Simulation summary

With HSE, we obtain for Ga_Au in purple plague (Al₂Au) (with 7.69% gallium) a density of states within about 0.4 eV of the Fermi level of 0.238 states/eV per atom. With HSE12s, we obtain for Si substituting for As (4-fold site) in LaCoNiAs2 (Cmme) (1 in 12) a density of states within about 0.4 eV of the Fermi level of 0.363 states/eV per atom. With optB88-vdW, we obtain for Ru₂BiLaO₆ (R3, rhombohedral) a density of states within about 0.4 eV of the Fermi level of 0.754 states/eV per atom. Calculations on Rh_Co in CuCoO₃ (R-3, rhombohedral) (on 1 of 8 sublattice sites) with r²SCAN yield a density of states within about 0.4 eV of the Fermi level of 0.412 states/eV per atom, a spin polarisation near the Fermi level of -47.01 % and a largest spin moment on one atom of 0.836 μB. With r²SCAN, we obtain for a neutral Ba vacancy (site 1 of 2) in Ba4AgGe (C2/c) (24-atom cell) a density of states within about 0.4 eV of the Fermi level of 0.834 states/eV per atom. Calculations on Mo_Ga⁰ in Ga₂Ni₉Mo (P4/mmm, tetragonal) (calculated in a cell of 48 atoms) with GGA-PBEsol yield a density of states within about 0.4 eV of the Fermi level of 0.736 states/eV per atom. With TM, we obtain for Zr substituting for Ca in CaFeCoC2 (I-4m2) (1 in 5) a density of states within about 0.4 eV of the Fermi level of 0.444 states/eV per atom. Calculations on AgPd₂Ca₂ (C2/m, monoclinic) with r²SCAN yield a density of states within about 0.4 eV of the Fermi level of 0.327 states/eV per atom. With r²SCAN, we obtain for W substituting for Ti (4-fold site) in ZrTi2NiSi4 (Pm) (25% W) a density of states within about 0.4 eV of the Fermi level of 0.482 states/eV per atom. With GGA-PBEsol, we obtain for As_Al in gamma-AlTi (P4/mmm, tetragonal) (with 12.5% arsenic) a density of states within about 0.4 eV of the Fermi level of 0.771 states/eV per atom. Calculations on Va_Pt⁰ (next to 5 Se and 1 Te) in Pt₃SSe₃Te₂ (Cm, monoclinic) (calculated in a cell of 27 atoms) with rev-vdW-DF2 (remark: doubtful: the average over energy may be far from the value at the Fermi level itself, and can even change the other way) yield a density of states within about 0.4 eV of the Fermi level of 0.287 states/eV per atom. Calculations on MgCd3Ga5 (Fmm2) with HISS yield a density of states within about 0.4 eV of the Fermi level of 0.331 states/eV per atom and an energy of mixing from MgCd8 and MgGa8 in the I4/mmm structure of 33.13 meV/atom. Calculations on a neutral Ge vacancy in La4Ge3 (I-43d) (28-atom cell) with rSCAN (remark: doubtful) yield a density of states within about 0.4 eV of the Fermi level of 0.705 states/eV per atom. With r²SCAN, we obtain for Co (Fm-3m) a density of states within about 0.4 eV of the Fermi level of 0.766 states/eV per atom, a spin polarisation near the Fermi level of -68.76 % and a largest spin moment on one atom of 1.914 μB. Experimentally, Co (cubic close-packed (fcc), nanocrystalline, Fm-3m) has an ordered moment of 1.8 μB (film, 21.6 nm, for Co, 300 K, SQUID magnetometry). With r²SCAN, we obtain for Sn₂Te₃ (R-3m, rhombohedral) a density of states within about 0.4 eV of the Fermi level of 0.473 states/eV per atom. Calculations on a neutral Te vacancy in CdSnSeTe (R3m) (28-atom cell) with rev-vdW-DF2 yield a density of states within about 0.4 eV of the Fermi level of 0.255 states/eV per atom. Calculations on In3Al2N3As2 (Cm) with GAM yield a density of states within about 0.4 eV of the Fermi level of 0.053 states/eV per atom. Calculations on Pd substituting for Au in Zr2AuAl2 (C2/m) (25% Pd) with mBEEF yield a density of states within about 0.4 eV of the Fermi level of 0.634 states/eV per atom. Calculations on WTa (P4/nmm, tetragonal) with r2SCAN+SOC yield a density of states within about 0.4 eV of the Fermi level of 0.720 states/eV per atom. Calculations on BaMg5Al2 (Immm) with rev-vdW-DF2 yield a density of states within about 0.4 eV of the Fermi level of 0.438 states/eV per atom. With HSE, we obtain for a neutral C vacancy in YPt2B2C (I4/mmm) (30-atom cell) a density of states within about 0.4 eV of the Fermi level of 0.252 states/eV per atom. Calculations on a neutral Li vacancy in LiPd2 (Fd-3m) (24-atom cell) with DFT-LDA yield a density of states within about 0.4 eV of the Fermi level of 0.543 states/eV per atom. Calculations on In_Ge (next to 1 Ga and 2 Ge) in Ga₂Ca₃Ge₄ (C2/m, monoclinic) (on 1 of 12 sublattice sites) with HSE yield a density of states within about 0.4 eV of the Fermi level of 0.165 states/eV per atom. With GGA-PBEsol, we obtain for S_C in rock-salt ZrC (Fm-3m, cubic) (on 1 of 16 sublattice sites) a density of states within about 0.4 eV of the Fermi level of 0.201 states/eV per atom. Calculations on S_Se (site 1 of 3) in Ta₅Se₈ (C2/m, monoclinic) (on 1 of 16 sublattice sites) with r²SCAN yield a density of states within about 0.4 eV of the Fermi level of 0.509 states/eV per atom. Calculations on Mo_V in VNbCSn (P-3m1, trigonal) (on 1 of 8 sublattice sites) with HSE12s yield a density of states within about 0.4 eV of the Fermi level of 0.457 states/eV per atom. With BLYP, we obtain for Al₅Mn₂ (R-3m, rhombohedral) a density of states within about 0.4 eV of the Fermi level of 0.412 states/eV per atom. With r2SCAN+D3(BJ), we obtain for Bi substituting for Mg in MgV2O4 (I41/amd) (1 in 4) (remark: not the ground state) a density of states within about 0.4 eV of the Fermi level of 0.372 states/eV per atom, a spin polarisation near the Fermi level of 99.93 %, a net spin moment of the cell of 17 μB and a largest spin moment on one atom of 1.810 μB. Calculations on Ga₄Zn₅Ca₂Sr (C2, monoclinic) with r²SCAN yield a density of states within about 0.4 eV of the Fermi level of 0.334 states/eV per atom, a shear modulus (Hill average) of 36.93 GPa, a Young's modulus (Hill average) of 91.94 GPa, a highest zone-centre vibration of the computed cell of 212.2 cm⁻¹, an energy of mixing from SrCa2Zn9 and SrCa2Ga9 in the R-3m structure of -47.04 meV/atom and a Poisson's ratio (Hill average) of 0.245. With DFT-LDA, we obtain for Ca_Cu in Al₃Cu₂ (P-3m1, trigonal) (on 1 of 12 sublattice sites) a density of states within about 0.4 eV of the Fermi level of 0.296 states/eV per atom. With HSE, we obtain for BiZnCu (F-43m, cubic) a density of states within about 0.4 eV of the Fermi level of 0.258 states/eV per atom. Calculations on C_N in antiperovskite Cu₃PdN (on 1 of 8 sublattice sites) with HSE yield a density of states within about 0.4 eV of the Fermi level of 0.089 states/eV per atom.